Calculated properties

Q: What does GW (G₀W₀@PBE) give for D022 tantalum trialuminide?
A: The calculated E_gap is 0.00 eV.
Experimentally, it has a band gap of 0 eV (metallic, no gap).

Task: estimate the HISS result for Pb3STe2 (P-3m1).
Answer: calculated E_gap 1.08 eV

Task: estimate the HSE06 result for cubic Y3PbC (Pm-3m, #221) (+1.6% biaxial strain in the (110) plane).
Answer: calculated E_gap 0.00 eV

Task: estimate the PBE0 result for cubic magnesium iron hydride (Fm-3m, #225) (+4.5% shear strain between [110] and [001]).
Answer: calculated E_gap 4.64 eV

Q: What does HSE06+D3(BJ) give for rhombohedral HfZrVSe6 (R3, #146)?
A: The calculated E_gap is 0.00 eV.

Q: What does evGW@r²SCAN give for orthorhombic C4H16Cl6N2Pt (Immm, #71) (-2.4% uniaxial strain along [100])?
A: The calculated E_gap is 5.79 eV.

Q: What does r²SCAN+rVV10 give for monoclinic HfZr2VTe8 (C2/m, #12)?
A: The calculated E_gap is 0.00 eV.

Q: What does HSE06 give for trigonal ordered PbSe0.5Te0.5 (P3m1, #156)?
A: The calculated E_gap is 1.48 eV.
When PbSe0.5Te0.5 (alloy, Fm-3m) is measured, the band gap is 0.3 eV (300 K, optical gap).